Computed values

* perovskite potassium magnesium fluoride: revTPSS (remark: the highest polar mode's) TO(Γ) frequency 453 cm⁻¹
* CoF2 (cobalt(II) fluoride) [P4_2/mnm, No. 136]: r2SCAN0 formation enthalpy -2.88 eV atom⁻¹; vs measured: formation enthalpy -674 kJ/mol (powder, 298 K, solid-electrolyte emf against Ni/NiF2)
* zinc-blende mercury selenide: r2SCAN formation enthalpy -0.25 eV atom⁻¹; vs measured: formation enthalpy -59.5 kJ/mol (298 K)
* ferberite (iron tungstate) [P2/c, No. 13]: HSE06 calculated smallest direct band-gap energy Eg,dir 2.44 eV
* Pb2Nb2O3(SeO3)4 [C2/c, No. 15]: SCAN a-axis length 26.666 Å, unit cell dimension b 7.032 Å, unit-cell edge length c 7.691 Å, beta 94.25 °
* titanium aluminum carbide 312 MAX phase: r2SCAN+D4 formation enthalpy -0.90 eV atom⁻¹
* Ta4AlC3 [P6_3/mmc, No. 194]: AM05 K0 252 GPa; vs measured: bulk modulus 261 GPa (powder, anvil cell compression)
* trirutile nickel tantalate: LDA volume 10.8 Å³/atom; vs measured: volume 11.33 Å³/atom (diffraction)
* BaLa2In2S7 [Pbam, No. 55]: r2SCAN0 formation enthalpy -1.95 eV atom⁻¹
* tetragonal yttrium phosphate: r2SCAN calculated E_gap 6.58 eV; vs measured: optical gap 8.55 eV (powder, 7 K, exciton peak in VUV luminescence excitation spectrum)
* B20 PtAl [P2_13, No. 198]: optB88-vdW a-axis length 4.917 Å; vs measured: a = 4.864 Å (FeSi type (B20))
* Ti3GeC2 MAX phase: RPBE (remark: the same as without the splitting, since it is a metal in RPBE) highest Γ-point phonon frequency including LO-TO splitting 645 cm⁻¹